Calculations on Sn2InTe3 in C2/m, monoclinic with PET-OMat-S (machine-learned potential) yield a V/N of 32.3 A^3/atom.
With AM05, we obtain for Ga2AlBAs4 in R3m a V/N of 20.5 A^3/atom.
With GAM, we obtain for In in P63/mmc (started as P63/mmc) (remark: doubtful: the k-mesh, or the interpolation on it, may be too coarse) an electronic density of states near the Fermi level (within about 0.2 eV) of 0.496 states/eV per atom.
Calculations on BeK2Rb2P2 in R3m, rhombohedral with PET-OMat-S (machine-learned potential) yield a Voigt–Reuss–Hill shear modulus of 7.64 GPa, a VRH Young's modulus of 19.75 GPa, a Γ-point frequency of the computational cell's topmost phonon branch of 841.1 cm^-1, a mixing energy relative to Rb4BeP2 and K4BeP2 in the R-3m structure of 6.247 meV atom⁻¹, a Hill-averaged Poisson ratio of 0.293 and a longitudinal sound velocity v_l (polycrystalline) of 3.463 km s⁻¹.
With r2SCAN, we obtain for SnGe7 in I-42m, tetragonal an E_form of 0.02 eV per atom.
With PBEsol, we obtain for InAl3Ta2 in Fmmm, orthorhombic a V/N of 21.8 A^3/atom.
Calculations on OsAgCsO4 in I-4, tetragonal with r2SCAN yield an effective mass of electrons of 1.01 m₀.
With PET-OMat-S (machine-learned potential), we obtain for Ag2B in P63/mmc, hexagonal a bulk elastic modulus of 98 GPa.
Calculations on AgNiIrBa in R3m, rhombohedral with MACE-MPA-0 (machine-learned potential) yield a second-order elastic constant C44 of 13.55 GPa, a Hill-averaged Poisson ratio of 0.327, a longitudinal sound velocity v_l (polycrystalline) of 3.228 km s⁻¹, a shear sound speed (polycrystalline) of 1.636 km s⁻¹ and an elastic-constant Debye temperature T_D of 190.6 K.
With HSE06, we obtain for Bi2TlAg3O6 in C2/m, monoclinic (remark: doubtful: the cell and its end members may not have kept one structure) a mixing energy relative to AgTlO2 and AgBiO2 in the R-3m structure of -14.95 meV atom⁻¹.
With PBEsol, we obtain for Mn3Co in Pmmm (remark: doubtful) a calculated VBM–CBM gap of 0.00 eV.
Calculations on HfY2MgO6 in R-3, rhombohedral with HSE06 yield a lowest optical phonon frequency at Γ (imaginary shown as negative) of 126.0 cm^-1.
With HSE06, we obtain for AlAgLaSr in F-43m, cubic a calculated VBM–CBM gap of 0.00 eV.
With AFQMC, we obtain for ZrNH in F-43m, cubic a bulk elastic modulus of 206 GPa.
Calculations on InNaCs2I4 in P2/m, monoclinic with r2SCAN yield a minimum first-shell distance around In of 3.510 Å and a distance from In to its farthest first-shell neighbor of 3.515 Å.
With HSEsol, we obtain for Ni3Nb2Mg in P4/mmm, tetragonal (+0.8% (001) biaxial strain) a calculated VBM–CBM gap of 0.00 eV.
Calculations on SrMnSn in P4/nmm (on the lattice of BaMnSn) with rVV10 yield a net magnetic moment μ of 0.00 μB per atom.
With optB86b-vdW, we obtain for GaNiIr2 in P4/mmm, tetragonal a V/N of 13.2 A^3/atom.
Calculations on L21 GaCo2Ta (-2.4% (001) biaxial strain) with v2-sregTM yield a net magnetic moment μ of 0.50 μB per atom.
With HSE06, we obtain for NbPt3 in Pm-3m a V/N of 15.5 A^3/atom. When NbPt3 (P21/m) is measured, the volume is 15.35 Å³/atom (diffraction).
With SCAN0, we obtain for SnGe3O6 in R3, rhombohedral (P = 1.5 GPa) a calculated VBM–CBM gap of 4.70 eV.
With r2SCAN, we obtain for RbIBr in C2/m, monoclinic a density ρ of 3.530 g/cc, an average nearest-neighbor distance of 3.138 Å, a lattice parameter along the a axis of 23.50 Å, a unit cell dimension b of 4.842 Å, a c of 4.834 Å and a conventional unit cell angle β of 90.43 °.
With MACE-MPA-0 (machine-learned potential), we obtain for Ni2FeMgC in P4/mmm, tetragonal (uniaxial [100] strain of -0.5%) a V/N of 11.1 A^3/atom.
With SevenNet-l3i5 (machine-learned potential), we obtain for In2HfY2 in Immm, orthorhombic (remark: doubtful: it relaxed to a cell whose proportions differ from the given one's by over 8%) a lowest optical phonon frequency at Γ (imaginary shown as negative) of 38.88 cm^-1.